| Crystal | Space group | Case | Functional | Remark | Result | measured |
|---|---|---|---|---|---|---|
| ZnSe | - | - | r2SCAN | - | volume 22.7 Å³ per atom | volume 22.76 Å³/atom (diffraction) |
| Al5NP4 | I-4, no. 82 | - | PBEsol | - | volume 17.9 Å³ per atom | - |
| α-NaFeO2-type SrHfN2 | R-3m | - | LDA | doubtful: the gap is so narrow that the bands may be crossed or inverted | calculated band gap 0.11 eV | - |
| Sn2ScLiO6 | R3, no. 146 | uniaxially strained by +2.4% along [0001] | r2SCAN+rVV10 | - | calculated smallest direct gap 3.355 eV | - |
| Sb4S3SeTe2 | R3m, no. 160 | shear strain of +1.8% between the [11-20] and [1-100] directions | r2SCAN+D3(BJ)-ATM | - | energy relative to the unstrained cell 0.679 meV/atom; shear stress 0.435 GPa | - |
| CdSiO3 | Ibam, no. 72 | - | r2SCAN | - | volume 13.4 Å³ per atom | CdSiO3 (P21/c): volume 12.62 Å³/atom (293 K, diffraction) |
| TiSc4N4 | I4/m, no. 87 | - | MACE-MPA-0 (machine-learned potential) | - | bulk modulus 155 GPa | - |
| rhombohedral Bi2Te3 | R-3m | -2.4% uniaxial strain along [1-100] | HISS | - | calculated band gap 0.99 eV | unstrained Bi2Te3 (R-3m): band gap 0.15 eV (0 K) |
| Zn3Pd2 | R-3m, no. 166 | - | r2SCAN | - | density of states within about 0.2 eV of the Fermi level 0.196 states/eV per atom | - |
| β-BiAsO4 | - | - | SCAN+rVV10 | - | calculated band gap 3.29 eV | - |
| CuAuIn4 | P4/mmm | - | r2SCAN | - | volume 22.3 Å³ per atom | - |
| AgCuTi4 | P4/mmm, no. 123 | - | r2SCAN | without LO-TO splitting | highest zone-center phonon frequency 299 cm⁻¹ | - |